First-principles data

Within HSE06, LaLu4AgS8 (R3m) is found to have an electron effective mass m* of 0.52 m₀.

Within DD-RSH-CAM, beryllium selenide (P-3m1) is found to have a calculated lowest direct bandgap of 5.700 eV. Experimentally, BeSe (zincblende, F-43m) has a smallest direct gap of 5.5 eV (direct gap at zone centre).

Within r2SCAN, Na2SrSnS4 (I-42m) is found to have an average volume per atom of 23.2 Å³/atom. In experiments on Na2SrSnS4 (R3c), the volume is 24.32 Å³/atom (296 K, diffraction).

L10 FePt (P4/mmm) (at 12 GPa) was studied in MEAM (force field), where its lowest q = 0 optical phonon frequency ν_opt (minus sign if imaginary) equals 195.3 1/cm.

W2IrRh (P4/mmm) was studied in BEEF-vdW, where its basal-plane ρλ equals 7.414 10⁻¹⁶ Ω m² and its product of resistivity and electron mean free path along the c direction equals 11.62 10⁻¹⁶ Ω m².

PtRh2Zn (Cmmm) was studied in PET-MAD-S 1.6 (machine-learned potential), where its average volume per atom equals 14.0 Å³/atom.

Within r2SCAN+SOC, Ag2CaSnCl6 (R3) is found to have an average volume per atom of 26.6 Å³/atom.

Within HISS, TaGe2 (I4/mmm) is found to have an average volume per atom of 15.8 Å³/atom. When TaGe2 (P6222) is measured, the volume is 15.79 Å³/atom (diffraction).

KTlS2 (P-6m2) was studied in r2SCAN, where its enthalpy of formation equals -0.71 eV atom⁻¹.

BaVN2 (P4/nmm) was studied in HSE06, where its average DOS within approximately ±0.2 eV of the Fermi level equals 0.526 states/eV per atom.

Within G0W0+BSE, 3C-aluminum nitride (+0.75% [111] uniaxial strain) is found to have a refractive index at λ = 589 nm from the Bethe–Salpeter equation of 2.201. Experiment gives unstrained AlN (wurtzite, P63mc) a refractive index of 2.25 (at 400 nm).

InSeS (P21/c) was studied in PBEsol, where its incompressibility equals 30 GPa.

Within r2SCAN+rVV10, r-BN (R3m) is found to have an average volume per atom of 8.7 Å³/atom. Experiment gives BN (F-43m) a volume of 5.91 Å³/atom (diffraction).

Within PBEsol+DMFT, Rb2RuBr6 (Fm-3m) is found to have a calculated band gap of 0.36 eV.

Within HSE06, InGa2Al3As4Sb2 (Cm) is found to have an average volume per atom of 25.8 Å³/atom.

L12 TiPd3 (Pm-3m) (-0.75% biaxial strain in the (111) plane) was studied in AM05 (remark: doubtful: the average over energy may be far from the value at the Fermi level itself, and can even change the other way), where its average DOS within approximately ±0.2 eV of the Fermi level equals 0.586 states/eV per atom.